Computed values

Calculations on LaTeO3F (P-1) with PBEsol yield a volume of 19 Å³ per atom. With r2SCAN+rVV10, we obtain for Hf1 S4 Sn1 (P-3m1) a volume of 23 Å³ per atom. When Ge2 Ta1 (P6222) is measured, the volume is 15.79 Å³/atom (diffraction). Calculations on Ge2 Ta1 (P6222) with HSE12s yield a volume of 16 Å³ per atom. Calculations on C4 Nb1 Si2 Ta1 (P3m1) with r2SCAN yield a volume of 12 Å³ per atom.